First-principles data

n-butane (C4H10), 2 GPa by rVV10 (remark: doubtful) -> directional harmonic mean hole mass ⟨1/mh*⟩⁻¹ 4.734 m₀
monoclinic HfSe4V (space group P21/m, no. 11), AFM stacking of FM (010) layers by r2SCAN+D3(BJ) (remark: doubtful: it includes the strain energy of another functional's geometry) -> ΔE with respect to the FM-initialized state 151.6 meV per V atom
monoclinic selenium (space group C2/c, no. 15) by r2SCAN meta-GGA -> calculated minimum direct energy gap 1.161 eV; vs experiment: Se (P3221): smallest direct gap = 1.95 eV (at an unstated temperature)
tetragonal ordered NbW0.25Mo0.75 (space group P4/mmm, no. 123) by DFT (PBEsol) -> average volume per atom 16.3 Å³/atom
triclinic CoMn2NbO6 (space group P1, no. 1) by SevenNet-0 (machine-learned potential) -> average volume per atom 11.6 Å³/atom
A-type yttrium oxide (space group P-3m1, no. 164), uniaxial strain ∥ [1-100]: -3.6%, transverse dimensions constant by TM -> calculated minimum direct energy gap 4.632 eV; vs experiment: unstrained Y2O3 (Ia-3): band gap = 5.6 eV (approximate)
cubic Ag3Pt (space group Pm-3m, no. 221) by EAM (force field) (remark: without LO-TO splitting) -> highest phonon wavenumber at q = 0 (without LO–TO splitting) 193 cm-1
monoclinic B2PbSnTi4 (space group P2/m, no. 10), in the Ti4C2SnPb lattice by HSE06 hybrid DFT -> DOS within ~0.2 eV of EF 0.206 states/eV per atom
monoclinic C6H2F4O2 (space group P21/c, no. 14), +3% (010) biaxial strain, out-of-plane dimension fixed by r2SCAN+D3(BJ) -> lowest zone-center optical phonon frequency (negative if imaginary) 36.79 cm-1
monoclinic LuMg3N3O3Y2 (space group C2/m, no. 12) by r2SCAN meta-GGA -> average volume per atom 12.4 Å³/atom
orthorhombic O15SrV10 (space group Cmce, no. 64) by DFT (PBEsol) (remark: without LO-TO splitting) -> highest phonon wavenumber at q = 0 (without LO–TO splitting) 743 cm-1
monoclinic S5SeTi2Zr (space group Cm, no. 8) by r2SCAN+rVV10 -> calculated band gap 0.44 eV
rhombohedral AgF2H (space group R-3m, no. 166) by r2SCAN meta-GGA (remark: doubtful) -> directional harmonic mean hole mass ⟨1/mh*⟩⁻¹ 6.098 m₀
triclinic C28H14Cl2N4 (space group P-1, no. 2), biaxial ε∥ = +1.5%, (001) plane by r2SCAN+D3(BJ) -> lowest zone-center optical phonon frequency (negative if imaginary) 44.08 cm-1
orthorhombic CaRuSi3 (space group Cmmm, no. 65) by HSE06 hybrid DFT -> average volume per atom 18.0 Å³/atom
monoclinic Au4GeK4Sn (space group C2, no. 5) by r2SCAN meta-GGA -> mass density 6.640 g/cm^3, nearest-neighbor distance averaged over all atoms 2.907 Å, unit-cell parameter a 10.79 Å, lattice parameter b 6.713 Å, unit-cell parameter c 7.966 Å, β angle of the conventional unit cell 100.3 deg
tetragonal PtRh2Sc3 (space group P4/mmm, no. 123) by DFT-LDA (remark: doubtful) -> DOS within ~0.2 eV of EF 0.488 states/eV per atom
Cu2HgTiS4 (space group I-42m), +2.25% uniaxial strain along [100] by SevenNet-l3i5 (machine-learned potential) -> elastic strain energy 0.841 meV/atom, uniaxial stress (+ tensile, − compressive) 0.601 GPa
hexagonal CaCu6GdLa (space group P-6m2, no. 187) by HISS -> DOS within ~0.4 eV of EF 0.468 states/eV per atom, DOS spin polarization near EF 4.98 %, maximum local spin moment 7.235 μ_B
orthorhombic Ag3Co5 (space group Pmm2, no. 25) by MACE-MPA-0 (machine-learned potential) -> lowest zone-center optical phonon frequency (negative if imaginary) 48.08 cm-1
hexagonal CuSiTa (space group P63/mmc, no. 194) by DFT (PBEsol) -> lowest zone-center optical phonon frequency (negative if imaginary) 117.0 cm-1
orthorhombic CH4N2Se (space group Pmc21, no. 26) by DFT-LDA -> calculated minimum direct energy gap 2.772 eV
cubic CoCu4Ta (space group F-43m, no. 216) by SCAN+rVV10 -> formation enthalpy 0.12 eV/atom
tetragonal cesium hexafluoroaluminate (space group I4/m, no. 87) by HSE06 hybrid DFT -> effective mass of electrons 0.44 m₀
Al5AgSeS7 (space group R3m) by PET-OMat-S (machine-learned potential) -> bulk modulus B 78 GPa
triclinic BiS4Tl2Y (space group P-1, no. 2) by HSE06 hybrid DFT -> calculated band gap 0.00 eV
LaYAl2O6 (space group P-3m1) by DFT (PBEsol) -> optical absorption threshold at 10 per micron 4.666 eV, spectral reflectance at 589 nm 12.27 %, refractive index at a wavelength of 589 nm 2.079, absorption index k at 589 nm 0.000, refractive index at a wavelength of 193 nm 2.397, absorption index k at 193 nm 0.922
orthorhombic Au5Mn2Si (space group Pbam, no. 55) by DFT-LDA -> magnetic moment 1.04 μ_B/atom
CuF3 (space group C2/m), +4.5% shear strain between [010] and [001] by DFT-LDA (remark: doubtful: a missing or small moment may come from starting with too little spin, or none) -> maximum local spin moment 0.000 μ_B
trigonal Mo2Re2S7Se (space group P3m1, no. 156), 0.5 GPa by DFT-LDA -> DOS within ~0.4 eV of EF 0.488 states/eV per atom
monoclinic Ag2SbSnTe4 (space group P2/m, no. 10) by r2SCAN meta-GGA -> formation enthalpy -0.15 eV/atom
monoclinic CuGaY (space group C2/m, no. 12) by r2SCAN meta-GGA -> bulk modulus B 87 GPa